crystal & space group & system & expt. & theory & remark & result \\
\hline
LuCoH6 & R-3m & +0.75% biaxial strain in the (0001) plane & - & PBEsol & - & lowest optical phonon at the zone centre (negative if imaginary) 66.03 cm⁻¹; mean electronic relative permittivity 9.523; long-wavelength refractive index (mean over directions) 3.086; birefringence (extraordinary less ordinary index) 0.156 \\
hexagonal TiN & P6₃/mmc & - & - & r²SCAN & - & density of states within about 0.4 eV of the Fermi level 0.439 states/eV per atom \\
pyrite-type SiO₂ & Pa3̄ & - & SiO2 (P3221): volume = 12.55 Å³/atom (diffraction) & PET-OMAD-S (machine-learned potential) & - & volume 7.4 Å³/atom \\
monoclinic Ba₄Hg₂BiAsSb₂ & Pm & - & - & PET-OMAD-S (machine-learned potential) & - & volume 35.5 Å³/atom \\
tetragonal LiAg₂SbS₄ & I4̄ & uniaxial strain ε = -0.5% along [110] & - & r²SCAN & - & calculated band gap 1.16 eV \\
orthorhombic ScZrIn & Cmcm & - & - & OFR2 & - & density of states within about 0.4 eV of the Fermi level 1.185 states/eV per atom \\
rhombohedral Pb₃Cd₂S₂Se₃ & R3m & - & - & PET-OMat-S (machine-learned potential) & - & elastic constant C44 23.44 GPa; Poisson's ratio (Hill average) 0.336; longitudinal speed of sound in a polycrystal 3.347 km/s; transverse speed of sound in a polycrystal 1.663 km/s; elastic Debye temperature 187.0 K \\
orthorhombic AgC₂N₃ & Pnma & (001)-plane biaxial strain: +1% & - & HSE06 & - & calculated smallest direct gap 5.144 eV \\
NiIr5 & P-6m2 & - & - & PET-OMat-S (machine-learned potential) & - & formation energy 0.07 eV/atom \\
hexagonal NbAg₂ & P6/mmm & - & - & PBEsol+DMFT & - & largest lasting moment of a d shell in the paramagnet 0.096 μB; largest instantaneous moment of a d shell 1.801 μB; mass enhancement of the quasiparticles 1.151 \\
NbTiGe2 & P2/m & on the lattice of HfTiGe2 & - & optB88-vdW & - & density of states within about 0.2 eV of the Fermi level 0.597 states/eV per atom; mean Fermi velocity 4.125 10⁵ m/s \\
hexagonal ordered GaTe₀.₅Se₀.₅ & P6̄m2 & uniaxial strain ε = +1.2% along [112̄0] & - & PET-OMAD-S+D3(BJ) (machine-learned potential) & without LO-TO splitting & highest zone-center phonon 295 cm-1 \\
cubic BeZn₃Te₄ & P4̄3m & (111)-plane biaxial strain: -0.75% & - & PBEsol+D3(BJ) & - & energy relative to the unstrained cell 1.050 meV/atom; mean in-plane stress, positive in tension -0.903 GPa \\
monoclinic ordered CdGeP₁.₅Sb₀.₅ & C2 & - & - & r2SCAN+rVV10 & - & volume 24.2 Å³/atom \\
InGaAl2N4 & P-42m & - & - & r²SCAN & - & lattice constant a 4.558 Å; lattice constant c 4.558 Å; density 5.165 g/cm³; mean distance to the nearest neighbour 1.944 Å; shortest distance from Ga to its first shell of neighbours 1.975 Å; longest distance from Ga to its first shell of neighbours 1.975 Å \\
rhombohedral CaMgSe₂ & R3̄m & - & - & PBEsol & without LO-TO splitting & highest zone-center phonon 285 cm-1 \\
tetragonal CaY₂AlO & P4/mmm & - & - & HSE06 & - & elastic constant C33 136.7 GPa; elastic constant C44 61.36 GPa; Poisson's ratio (Hill average) 0.199; longitudinal speed of sound in a polycrystal 6.175 km/s; transverse speed of sound in a polycrystal 3.787 km/s; elastic Debye temperature 449.2 K \\
tetragonal La₂NbVO₈ & I4̄m2 & - & - & PBEsol & - & static dielectric constant 12.4 \\
tetragonal B₅N₄P & I4̄ & - & - & PET-MAD-S 1.6+D3(BJ) (machine-learned potential) & without LO-TO splitting & highest zone-center phonon 1101 cm-1 \\
monoclinic Cd₂MgHg₂ZnS₆ & Cm & (001)-plane biaxial strain: -2% & - & DD-RSH-CAM & - & calculated smallest direct gap 2.297 eV \\
tetragonal HfWGe₂Si₂ & P4mm & - & - & MS-PBEl & - & formation energy -0.23 eV/atom \\
orthorhombic ordered Si₀.₅Ge₀.₅ & Fmmm & (001)-plane biaxial strain: -0.5% & - & AM05 & - & volume 22.6 Å³/atom \\
tetragonal OF₂ & I4₁/amd & - & - & r2SCAN+D3(BJ)-ATM+SOC & - & calculated band gap 3.69 eV \\
pyrite PtN₂ & - & uniaxial strain ε = +1.5% along [001] & unstrained PtN2 (Pa-3): highest zone-centre phonon = 892 cm⁻¹ (Raman) & r²SCAN & without LO-TO splitting & highest zone-center phonon 893 cm-1 \\